Calculated properties

compound & space group & case & measured & functional & remark & result \\
\hline
Y3Sc2InN6 & Pm & +3.6% shear strain between [100] and [010] & - & GGA-PBE & - & electron effective mass 0.25 m_e \\
VNb₂TaO₈ & #6 & shear strain of +4.5% between the [010] and [100] directions & - & WC & - & calculated band gap 0.00 eV \\
ordered In₀.₂₅Al₀.₇₅N & #156 & P = 2 GPa & - & GW (G0W0@PBE) & - & calculated band gap 2.62 eV \\
ordered ZnSe₀.₅Te₀.₅ & #156 & +1.5% (11-20) biaxial strain & - & PET-OMat-S (machine-learned potential) & - & lowest optical phonon at the zone centre (negative if imaginary) 44.67 cm⁻¹ \\
AuSb₂ & #225 & - & volume 24.57 Å³/atom (diffraction) & BLYP & - & volume 29.2 Å³/atom \\
ordered W₀.₅Mo₀.₅S₂ & #187 & - & - & GGA-PBEsol & doubtful: it includes the strain energy of another functional's geometry & formation energy -1.02 eV/atom \\
antifluorite Mg₂Ge & - & - & - & LDA & - & volume 21.1 Å³/atom \\
ReO3-type TiF₃ & - & - & - & GGA-PBE & - & density of states within about 0.4 eV of the Fermi level 0.506 states/eV per atom; spin polarisation near the Fermi level 96.30 %; largest spin moment on one atom 0.909 μB \\
Na2AgBi3S6 & C2/m & - & - & GGA-PBE & - & shortest distance from Na to its first shell of neighbours 2.894 Å; longest distance from Na to its first shell of neighbours 2.951 Å \\
TiN & - & - & bulk modulus 288 GPa (rock salt (B1)) & BLYP & - & bulk modulus 261 GPa \\
LaScBiAlO₆ & #146 & - & - & HSEsol & - & calculated band gap 3.46 eV \\
TaVN₂ & #44 & - & - & GGA-PBE & - & density of states within about 0.2 eV of the Fermi level 0.090 states/eV per atom; shear modulus (Hill average) 235.4 GPa; Young's modulus (Hill average) 569.1 GPa; Poisson's ratio (Hill average) 0.209; longitudinal speed of sound in a polycrystal 7.645 km/s; transverse speed of sound in a polycrystal 4.639 km/s \\
Ba₂ZrSnO₆ & #123 & - & - & GGA-PBE & - & volume 14.8 Å³/atom \\
Pb₃Zn₂S₃Se₂ & #160 & - & - & GGA-PBE & doubtful: the gap is so narrow that the bands may be inverted & electron effective mass 0.23 m_e \\
ThCr2Si2-type BaPd₂As₂ & #139 & - & - & PET-OMat-S (machine-learned potential) & - & volume 21.6 Å³/atom \\
RbInS₂ & #122 & P = 3 GPa & RbInS2 (C2/c) at ambient pressure: volume 29.33 Å³/atom (diffraction) & GGA-PBEsol & - & volume 26.4 Å³/atom \\
Mn₂CoNi & #47 & P = 4 GPa & - & rVV10 & - & density of states within about 0.4 eV of the Fermi level 1.293 states/eV per atom; spin polarisation near the Fermi level -0.07 %; largest spin moment on one atom 2.202 μB \\
K2NaAlF6 & Fm-3m & -1.5% biaxial strain in the (111) plane & - & PET-MAD-S 1.6 (machine-learned potential) & - & energy relative to the unstrained cell 1.952 meV/atom; mean in-plane stress, positive in tension -1.593 GPa \\
ZnS & #194 & - & ZnS (phase not stated): density 4 g/cm³ & GGA-PBE & - & density 4.809 g/cm³; mean distance to the nearest neighbour 2.562 Å; lattice constant a 3.625 Å; lattice constant c 5.915 Å; shortest distance from Zn to another atom 2.562 Å \\
cubic PbTiO₃ & #221 & - & a = 3.97 Å (cubic); PbTiO3 (perovskite, P4mm): density 8.014 g/cm³ (from unit-cell volume) & GGA-PBEsol & - & density 8.333 g/cm³; mean distance to the nearest neighbour 2.124 Å; lattice constant a 3.923 Å; mean distance from the Ti site to its 6 nearest neighbours 1.962 Å \\
InGaO₃ & #155 & -1.5% (11-20) biaxial strain & - & GGA-PBE & - & lattice constant a 5.303 Å; lattice constant c 13.91 Å; density 6.746 g/cm³; mean distance to the nearest neighbour 2.037 Å; shortest distance from Ga to its first shell of neighbours 1.978 Å; longest distance from Ga to its first shell of neighbours 2.101 Å \\
AgIn & #123 & - & - & GGA-PBE & - & lowest optical phonon at the zone centre (negative if imaginary) 69.07 cm⁻¹ \\
Nb & Fm-3m & - & Nb (Im-3m): volume 17.98 Å³/atom (diffraction) & GGA-PBEsol & - & volume 18.1 Å³/atom \\
In2GaSb3 & P3m1 & +3% biaxial strain in the (0001) plane & - & GGA-PBEsol & - & strain normal to the (0001) plane -1.746 % \\